Calculations on tetragonal Ag1 Ga2 Li1 S4 (I-42m) with r2SCAN yield a unit-cell edge length a of 5.269 angstrom, a c-axis lattice parameter of 11.86 angstrom, a ρ of 3.857 g/cm^3 and an average nearest-neighbor distance of 2.341 angstrom.

With PBEsol, we obtain for VPt3 (Pm-3m) a net magnetic moment μ of 0.32 μB/atom. Experimentally, it has a saturation moment per atom of 0.025 μB (4.2 K, high-field magnetization to 150 kOe).

With MACE-MPA-0 (machine-learned potential), we obtain for orthorhombic Ag1 Ga1 Sn1 Y1 (Pmmm) a shear modulus (VRH average) of 33.94 GPa, an E_Hill of 86.69 GPa, a polycrystalline Poisson's ratio ν (Hill average) of 0.277, an isotropic aggregate V_P of 3.899 km/s, a speed of sound (shear waves, polycrystal) of 2.165 km/s and a Debye temperature (elastic) of 255.9 K.

With MACE-MPA-0 (machine-learned potential), we obtain for orthorhombic Cr3 Nb1 (Immm) (on the lattice of VCr3) (remark: without LO-TO splitting) an ω_max(Γ) of 374 1/cm.

Calculations on hexagonal Cr3 Ta4 (P6/mmm) with BEEF-vdW yield an elastic stiffness constant C33 of 372.2 GPa, an elastic stiffness constant C44 of 69.99 GPa, a polycrystalline Poisson's ratio ν (Hill average) of 0.335, an isotropic aggregate V_P of 4.958 km/s, a speed of sound (shear waves, polycrystal) of 2.469 km/s and a Debye temperature (elastic) of 330.1 K.

Calculations on K6Au4BrCl (I4/mmm) with vdW-DF-C09 yield a formation energy per atom of -0.84 eV per atom.

With r²SCAN+rVV10, we obtain for trigonal Pb5 S5 Sn1 Te1 (P3m1) (-3% biaxial strain in the (11-20) plane) a lowest Γ-point phonon frequency excluding acoustic modes (imaginary reported as negative) of 22.39 1/cm.

Calculations on monoclinic ordered Zr₂In₀.₅Ga₀.₅ (C2/m) with HSE06 yield a formation energy per atom of -0.36 eV per atom.

With HSE06+D3(BJ), we obtain for rhombohedral Ge1 Sc2 Se6 Si1 (R3) (-4.5% biaxial strain in the (0001) plane, other dimensions held) a lowest Γ-point phonon frequency excluding acoustic modes (imaginary reported as negative) of 96.78 1/cm.

With r2SCAN, we obtain for cubic Ba1 Fe2 S6 Sr1 (Fm-3m) a net magnetic moment μ of 0.85 μB/atom.

With r2SCAN, we obtain for monoclinic SrTiO₃ (strontium titanium trioxide) (P2₁/m) a unit-cell edge length a of 5.807 angstrom, a lattice parameter b of 3.863 angstrom, a c-axis lattice parameter of 7.836 angstrom, a ρ of 3.729 g/cm^3, an average nearest-neighbor distance of 1.951 angstrom and an angle between the a and c axes of the conventional cell of 111.6 deg. When SrTiO3 (perovskite, Pm-3m) is measured, the density is 5.12 g/cm³ (from unit-cell volume).

Calculations on tetragonal Ca1 H4 K1 Rb1 (I4mm) (+3.6% shear strain between [001] and [100]) with revTPSS yield a strain-induced change in total energy of 0.939 meV atom⁻¹ and a shear stress σ_s of 0.440 GPa.

Calculations on rhombohedral Ba₃P₂S₈ (barium tetrathiophosphate) (R-3m) with r2SCAN yield a ρ of 3.645 g/cm^3, an average nearest-neighbor distance of 2.296 angstrom, a unit-cell edge length a of 6.626 angstrom, a c-axis lattice parameter of 26.25 angstrom and an average first-shell bond length around the S site of 2.039 angstrom.

With PBEsol, we obtain for In2Y6Ga3Si (I4mm) a lowest Γ-point phonon frequency excluding acoustic modes (imaginary reported as negative) of 62.86 1/cm.

With PBEsol, we obtain for tetragonal Br4 Cl2 Rb2 Ti1 (I4/mmm) a formation energy per atom of -1.72 eV per atom.

With HSE06, we obtain for tetragonal Ag2 Cu1 Si1 (P4/mmm) (remark: doubtful: it includes the strain energy of another functional's geometry) a formation energy per atom of 0.26 eV per atom.